## cubic AuRb [Pm-3m, #221], compare: elements
LDA results
V_LDA: 29.70 Å³ per atom
E_form calculated within the LDA: -0.111 eV/atom
experiment: volume 34.64 Å³/atom (diffraction)